DFT results

1. TaVO5 (Cmcm, no. 63), on the lattice of TaNbO5: optB86b-vdW+U calculated band gap 0.34 eV
2. titanium disulphide (P-3m1, no. 164), on the lattice of SnS2: PBE+D3(BJ) shear modulus (Hill average) 15.36 GPa, Young's modulus (Hill average) 29.99 GPa, elastic constant C11 75.94 GPa, elastic constant C12 1.58 GPa, elastic constant C13 -4.85 GPa
3. CuGaOSe (R3m), at 3 GPa: revPBE density of states within about 0.2 eV of the Fermi level 0.379 states/eV per atom, mean Fermi velocity 3.034 10⁵ m/s
4. ordered Zr0.5Ti0.5Si (Cmmm, no. 65): DFT (LDA) density of states within about 0.2 eV of the Fermi level 0.561 states/eV per atom
5. K3Cl2Br (I4/mmm, no. 139), +3% uniaxial strain along [110]: DFT (PBEsol) mean transverse strain -0.343 %
6. YNiBi (F-43m, no. 216), on the lattice of YPdBi: DFT (PBEsol) calculated band gap 0.00 eV
7. HfSnS2Se2, isolated sheet, -1.5% uniaxial strain in its plane, at right angles to a shortest lattice vector: DFT (PBE) transverse strain in the plane 0.351 %
8. lead metastannate (Amm2, no. 38), +2.25% biaxial strain in the (010) plane: DFT (PBEsol) volume 14.2 Å³/atom; vs experimental value: unstrained PbSnO3 (Fd-3m): volume = 15.39 Å³/atom (diffraction)
9. Sc2InGaN4 (C2, no. 5): LDA (VWN) (remark: doubtful: it includes the strain energy of another functional's geometry) energy relative to the Pmm2 order 4.620 meV/atom
10. strontium dialuminate (C2/c, no. 15), -3.6% uniaxial strain along [100]: DFT (PBEsol) volume 12.9 Å³/atom; vs experimental value: unstrained SrAl4O7 (C2/c): volume = 13.03 Å³/atom (diffraction)
11. La5Sn3 (P63/mcm): PBE+D3(BJ) density of states within about 0.4 eV of the Fermi level 1.093 states/eV per atom
12. B2 PtMn (Pm-3m), at 10 GPa: DFT (PBE) volume 14.4 Å³/atom; vs experimental value: PtMn (P4/mmm) at ambient pressure: volume = 13.79 Å³/atom (diffraction)